First-principles data

- Au2ZrSn (space group I4/mmm, #139): r2SCAN meta-GGA number of 5d electrons per gold atom in filled states 9.6, centroid of the occupied Au 5d PDOS (EF = 0) -5.11 eV, number of 4d electrons per zirconium atom in filled states 3.2, centroid of the occupied Zr 4d PDOS (EF = 0) -2.74 eV, number of 5s electrons per tin atom in filled states 1.5, centroid of the occupied Sn 5s PDOS (EF = 0) -7.89 eV
- HfPTe (space group Immm, #71): r2SCAN meta-GGA interband part of Im ε(ω) at a photon energy of 0.5 eV 25, interband part of Im ε(ω) at a photon energy of 0.75 eV 16, interband part of Im ε(ω) at a photon energy of 1 eV 16, interband part of Im ε(ω) at a photon energy of 1.25 eV 13, interband part of Im ε(ω) at a photon energy of 1.5 eV 11, interband part of Im ε(ω) at a photon energy of 2 eV 9.8
- Ca2UN3 (space group Immm, #71): r2SCAN meta-GGA unsigned on-site spin magnetic moment (U, w/ SOC) 0.86 μ_B
- BaLaCu2Ge2 (space group P-3m1, #164): r2SCAN meta-GGA formation enthalpy -0.59 eV per atom
- Mg15Sn (space group P-6m2): r2SCAN meta-GGA C_abs/V of a small sphere in water (400–700 nm) 5.3 μm²/μm³, C_abs/V of a small sphere in water (700–1350 nm) 1.3 μm²/μm³
- Cs2AgAlSb2 (space group Ibam, #72): r2SCAN+rVV10 shifted to the HSE06 gap RI at 589 nm (along a) 4.00, refractive index for 589 nm light polarised parallel to the b-axis 3.25, refractive index along the c axis at 589 nm 3.72
- DyFe4Al8 (space group I4/mmm, #139): r2SCAN meta-GGA number of 5d electrons per dysprosium atom in filled states 2.5, centroid of the occupied Dy 5d PDOS (EF = 0) -2.60 eV, number of 3d electrons per iron atom in filled states 6.9, centroid of the occupied Fe 3d PDOS (EF = 0) -2.28 eV, number of 3p electrons per aluminum atom in filled states 2.3, centroid of the occupied Al 3p PDOS (EF = 0) -3.82 eV
- K4Ag3O6 (space group C2/m): r2SCAN meta-GGA b-axis electron effective mass 4.8 m_0, electron effective mass along the c axis 9.6 m_0
- SmZn2 (space group Imma, #74): r2SCAN meta-GGA atomic volume 20.5 A^3/atom [experimental value: volume = 21.01 Å³/atom (diffraction)]
- BiFeSe (space group P2_1/c, #14): r2SCAN meta-GGA formation enthalpy -0.06 eV per atom
- Fe2GaO2(BO3) (space group Pbam, #55): r2SCAN+U shifted to the HSE06 gap RI at 589 nm (along a) 1.99, refractive index for 589 nm light polarised parallel to the b-axis 1.96, refractive index along the c axis at 589 nm 1.93
- CdSeO4 (space group Pmn21): r2SCAN + SOC r2SCAN Eg w/ SOC 2.97 eV
- NiRhCu2 (space group C2/m, #12): r2SCAN meta-GGA formation enthalpy 0.05 eV per atom
- β-barium tetraborate: r2SCAN meta-GGA number of 5p electrons per barium atom in filled states 5.9, centroid of the occupied Ba 5p PDOS (E_VBM = 0) -10.01 eV, number of 2p electrons per boron atom in filled states 1.1, centroid of the occupied B 2p PDOS (E_VBM = 0) -6.01 eV, number of 2p electrons per oxygen atom in filled states 5.0, centroid of the occupied O 2p PDOS (E_VBM = 0) -3.45 eV
- Zr2AgGa3 (space group Cm): r2SCAN meta-GGA atomic volume 17.9 A^3/atom
- Ti2Mn3Ge (space group R-3m, #166): r2SCAN meta-GGA net magnetization 0.18 μ_B/atom